Computed values

* AlHf4Ni4Sn (P4/m): MACE-MPA-0 (machine-learned potential) bulk modulus K 142 GPa
* Zn5S4Se (Imm2): DFT-r2SCAN ΔEf -1.0 eV/atom
* GeSiSn (C2/m), (100) slab, 12.4 Å film, hydrogen-capped: DFT-HSE06 ionization potential 4.8 eV
* Co4NiY (Cmmm): MACE-MPA-0 (machine-learned potential) Voigt–Reuss–Hill shear modulus 63.30 GPa, Young's modulus E in the Hill approximation 166.2 GPa, highest Γ-point phonon frequency of the simulation cell 267.3 1/cm, YNi5–YCo5 mixing energy (P6/mmm endmembers as reference) 17.27 meV/atom, νH 0.313, longitudinal acoustic velocity (polycrystalline average) 5.514 km s⁻¹
* alpha-BeCl2 (Ibam), neutral vacancy on the Be sublattice, 30-atom cell, Be-rich: r2SCAN+D3(BJ) ΔEf 6.5 eV
* Mo4W (Fmmm), (010) slab, 8.9 Å film: PET-MAD-S 1.6 (machine-learned potential) surface formation energy 3.1 J m-2
* HfN2Zr (P-6m2), (11-20) slab, 9.4 Å film: DFT-PBE WF 3.8 eV
* MoSSe3W (P3m1), neutral vacancy on the Se sublattice (site 3 of 3), 24-atom cell, from the pure elements: PBE+D3(BJ) ΔEf 3.0 eV
* CaO6SrTi2 (I-42m), (100) slab, 10.8 Å film: DFT-PBEsol ionization potential 6.3 eV
* NiAs-type CrTe: DFT-r2SCAN a-axis length 4.127 Å, unit-cell edge length c 6.439 Å [observed: a = 3.998, c = 6.254 Å (NiAs type)]
* AgMg2 (P63/mmc): PET-OMAD-S (machine-learned potential) c44 1.85 GPa, highest Γ-point phonon frequency of the simulation cell 454.7 1/cm, νH 0.398
* GePdPtSi (P21/m): DFT-PBEsol a-axis length 5.616 Å, b 3.609 Å, unit-cell edge length c 6.078 Å
* Ba2O4Sn, (001) slab, about 13 Å thick: DFT (LDA) a-axis length 4.103 Å, average nearest-neighbour interatomic distance 2.228 Å
* NaC (I41/acd), (110) surface, 4.7 Å film: PBE0@PBE calculated lowest direct band-gap energy E_dir 5.518 eV
* Al5As6Ga (Pmm2): DFT-r2SCAN volume 23 Å3/atom
* beta-N4Si3: DFT-PBEsol volume 11 Å3/atom [observed: volume 10.40 Å³/atom (295 K, diffraction)]
* BaFe2S4 (I4/m), (100) slab, 3.6 Å film: r2SCAN+rVV10 (remark: doubtful: it includes the strain energy of another functional's geometry) surface formation energy 0.5 J m-2
* alpha-AlCaF5, Pb substitutional on Al, 1 in 4: PBE+D3(BJ) net magnetic moment of the simulation cell (spin only) 1 Bohr magnetons, largest on-site spin moment 0.574 Bohr magnetons
* alpha-O2Pt (P-3m1), two-dimensional structure, 1 layer: LDA (VWN) (remark: doubtful) hole effective mass (harmonic mean over directions) 2.783 mₑ
* O6Si2Ti (C2/c): DFT-PBE shortest interatomic distance 1.623 Å
* AsIZn2 (P3m1), (11-20) slab, 8.3 Å film: HSE06@PBE calculated lowest direct band-gap energy E_dir 2.421 eV
* chalcopyrite CdP2Sn (I-42d): PBE+D3 volume 25 Å3/atom
* MgZnSe2 (P3m1), Ga substituting for Mg, 25% Ga: DFT-r2SCAN a-axis length 4.099 Å, unit-cell edge length c 6.780 Å, average distance from the impurity site to the 4 nearest atoms 2.576 Å, relative change in volume per atom 0.684 %
* Al8Te2Se3S3 (Cm), sheet, 2 layers: r2SCAN+D3(BJ) (remark: doubtful) electron affinity 3.8 eV